First-principles data

## PtGa₄ (P4/mmm, tetragonal)
r2SCAN results
volume: 19.0 Å³/atom

## YAgSe₂ (I4₁/amd, tetragonal)
HSE06 results
volume: 24.7 Å³/atom

## Li₂CuCoO₄ (P2/m, monoclinic), no spin
r2SCAN+U results
volume: 8.4 Å³/atom

## sulphur dichloride (P4̄2₁m, tetragonal)
r2SCAN+rVV10 results
volume: 27.7 Å³/atom

## Sc₂O (I4₁/amd, tetragonal)
r2SCAN results
volume: 15.6 Å³/atom

## Li₂SnSb (Fm3̄m, cubic)
r2SCAN results
volume: 20.8 Å³/atom

## RbCl₃ (Pnma, orthorhombic)
r2SCAN+rVV10 results
volume: 29.0 Å³/atom

## Ba₃IrN₃ (P6₃/m, hexagonal)
PBEsol results
volume: 21.8 Å³/atom

## Na₄Li₂PbO₅ (I4mm, tetragonal)
r2SCAN+rVV10 results
volume: 11.8 Å³/atom

## Sr₂ThTe₄ (Cmmm, orthorhombic)
r2SCAN results
volume: 42.0 Å³/atom

## guyanaite (chromium oxide hydroxide) (Pmn2₁, orthorhombic)
r2SCAN+rVV10 results
volume: 7.7 Å³/atom
expt.: volume 7.70 Å³/atom (diffraction)

## Tl₂PbZr₂S₄ (P3̄m1, trigonal)
r2SCAN+rVV10 results
volume: 25.4 Å³/atom

## lead difluoride (Fm3̄m, cubic)
r2SCAN results
volume: 17.3 Å³/atom
expt.: volume 17.38 Å³/atom (diffraction)

## rock-salt manganese monoxide
r2SCAN+U results
volume: 11.0 Å³/atom
expt.: volume 10.99 Å³/atom (diffraction)

## ZnAlSbSe (Pmn2₁, orthorhombic)
r2SCAN+rVV10 results
volume: 25.7 Å³/atom

## PdSeS (P212121)
vdW-DF3-opt2 results
volume: 20.2 Å³/atom

## SrGaH₅ (Pnma, orthorhombic)
r2SCAN+rVV10 results
volume: 12.3 Å³/atom

## KTlWO₄ (P2₁2₁2₁, orthorhombic)
r2SCAN+rVV10 results
volume: 18.4 Å³/atom

## PdSn₂S₂ (R3̄, rhombohedral)
r2SCAN+rVV10 results
volume: 23.9 Å³/atom

## CsNi₂S₂ (I4/mmm, tetragonal)
r2SCAN results
volume: 20.7 Å³/atom

## CsSnIBr₂ (Pmc2₁, orthorhombic)
r2SCAN+rVV10 results
volume: 40.2 Å³/atom

## magnesium dichloride (Pnma, orthorhombic)
r2SCAN results
volume: 22.3 Å³/atom
expt.: MgCl2 (P-3m1): volume 22.68 Å³/atom (diffraction)

## ThBeGe (P6₃/mmc, hexagonal)
r2SCAN results
volume: 19.6 Å³/atom

## MgS₂ (Pnnm, orthorhombic)
r2SCAN results
volume: 19.5 Å³/atom

## Li₂BaGe (Pmmn, orthorhombic)
r2SCAN results
volume: 25.1 Å³/atom

## SrNiGe (Pnma, orthorhombic)
r2SCAN results
volume: 22.5 Å³/atom
expt.: volume 22.71 Å³/atom (293 K, diffraction)

## CsSbO₂ (Pbcm, orthorhombic)
r2SCAN results
volume: 25.0 Å³/atom

## NaTlSe (P4/nmm)
r2SCAN results
volume: 28.0 Å³/atom

## SrMgAsF (P4/nmm)
r2SCAN results
volume: 20.8 Å³/atom

## RbNbWO₆ (Cc, monoclinic)
r2SCAN results
volume: 15.7 Å³/atom

## MoPo2Se2 (P-6m2)
r2SCAN+rVV10 results
volume: 27.8 Å³/atom

## CsTh₂S₃ (P3̄m1, trigonal)
r2SCAN results
volume: 28.1 Å³/atom